crystal; symmetry; system; theory; remark; result; measured
tetragonal Mg2CdZnTe4; P-4m2; (110)-plane biaxial strain: +3%, cell clamped out of plane; HSE06 hybrid DFT; -; calculated band gap 2.1 eV; -
hexagonal AlS; P63/mmc; -; DFT-LDA; -; calculated band gap 1.4 eV; -
cubic Y2ZnAl; Fm-3m; -; HSEsol; -; volume 23 Å³/atom; -
tetragonal Mg2AgAlSe4; I-42m; biaxially strained by +1.6% in the (001) plane; GGA-PBEsol; -; volume 25 Å³/atom; -
rhombohedral Sc4Au3In; R-3m; under 3 GPa pressure; DFT-LDA; -; density of states within about 0.2 eV of the Fermi level 0.831 states/eV per atom; -
cubic BaMgZn2; Fm-3m; -; DFT-LDA; -; "density of states within about 0.2 eV of the Fermi level 0.686 states/eV per atom; mean Fermi velocity 4.063 10⁵ m/s"; -
monoclinic La2Fe2Al2C; C2/m; biaxially strained by +0.8% in the (001) plane; HSE06 hybrid DFT; -; volume 19 Å³/atom; -
hexagonal Mg2ZnBN3; P63/mmc; -; r2SCAN meta-GGA; -; hole mass (harmonic mean over directions) 0.474 m_e; -
MgV2O2F8; C2/m; -; SCAN+rVV10; -; energy of formation -3.1 eV/atom; -
monoclinic In2Te; C2/m; -; vdW-DF3-opt1; -; density of states within about 0.2 eV of the Fermi level 0.230 states/eV per atom; -
CdMg3O4; Cmmm; -; PET-OMAD-S (machine-learned potential); without LO-TO splitting; top optical phonon 564 cm-1; -
rhombohedral Ba2AuAl2; R-3m; -; HSE06 hybrid DFT; -; "elastic constant C11 64.85 GPa; elastic constant C12 26.06 GPa; elastic constant C13 3.34 GPa; elastic constant C33 29.99 GPa; elastic constant C44 -5.70 GPa"; -
MgAlGaO4; Cmc21; -; HSE06+BSE; -; refractive index at 589 nm with excitons 1.897; -
BaSrZn2SiSn; P3m1; -; HSE06 hybrid DFT; -; density of states within about 0.2 eV of the Fermi level 0.194 states/eV per atom; -
monoclinic Sc5GaN6; P2/m; -; GGA-PBEsol; -; elastic Debye temperature 811.5 K; -
hexagonal Ba2Zn2SiSn; P-6m2; -; GGA-PBEsol; -; "density of states within about 0.2 eV of the Fermi level 0.329 states/eV per atom; shear modulus (Hill average) 27.88 GPa; Young's modulus (Hill average) 69.14 GPa; elastic constant C11 89.77 GPa; elastic constant C12 29.85 GPa; elastic constant C13 26.02 GPa"; -
rhombohedral MgPt2Zn2Ga2; R-3m; -; r2SCAN meta-GGA; -; "lattice constant a 4.330 Å; lattice constant c 20.54 Å; density 10.23 g/cm³; mean distance to the nearest neighbour 2.556 Å"; -
orthorhombic TiIr; Cmmm; biaxially strained by +1.5% in the (001) plane; GGA-PBEsol; -; lowest optical phonon at the zone centre (negative if imaginary) 96.23 cm⁻¹; -
Sr4Mg2Sb3As; Cm; -; GGA-PBEsol; -; energy of formation -1.0 eV/atom; -
CaAgSb; P63mc; -; GGA-PBEsol; -; bulk modulus 59 GPa; -
Co2MnFe; P4/mmm; -; vdW-DF2; doubtful; energy of mixing from CoFe and CoMn in the Pm-3m structure -10.67 meV/atom; -
ZrPd3B; Pm-3m; -; GGA-PBEsol; -; lowest optical phonon at the zone centre (negative if imaginary) -84.70 cm⁻¹; -
trigonal Sr3SSe2; P-3m1; -; PET-MAD-S 1.6+D3(BJ) (machine-learned potential); -; volume 29 Å³/atom; -
tetragonal LaAgOSe; P4/nmm; ε_[001] = +2%, uniaxial; r2SCAN meta-GGA; -; "lattice constant a 4.109 Å; lattice constant c 9.609 Å; density 6.997 g/cm³; mean distance to the nearest neighbour 2.588 Å; shortest distance from O to its first shell of neighbours 2.391 Å; longest distance from O to its first shell of neighbours 2.391 Å"; unstrained LaAgOSe (P4/nmm): a = 4.125, c = 9.3 Å
trigonal NaAgPtCl6; P312; -; TASK; doubtful; mean electron mass 2.81 m_e; -
triclinic PdSe2Br6; P-1; under 4 GPa pressure; DFT-LDA; -; calculated smallest direct gap 0.764 eV; -
monoclinic LuFCl2; C2/c; -; HSE06 hybrid DFT; -; volume 20 Å³/atom; -
tetragonal ordered CaS0.75Se0.25; P4/mmm; -; HSE06 hybrid DFT; -; calculated band gap 3.2 eV; -
ZnSiN2; I-42d; at 2.5 GPa; SevenNet-0 (machine-learned potential); -; volume 10 Å³/atom; -
trigonal BaGe2Si2; P-3m1; -; r2SCAN meta-GGA; -; resistivity times mean free path, ρλ (along c) 35.66 10⁻¹⁶ Ω m²; -
orthorhombic VWIrCu; Pmmm; -; HSE06 hybrid DFT; -; "transverse speed of sound in a polycrystal 2.786 km/s; elastic Debye temperature 389.6 K"; -
tetragonal In2Al2PSb3; P-4m2; -; HSE06 hybrid DFT; -; mean electron mass 0.09 m_e; -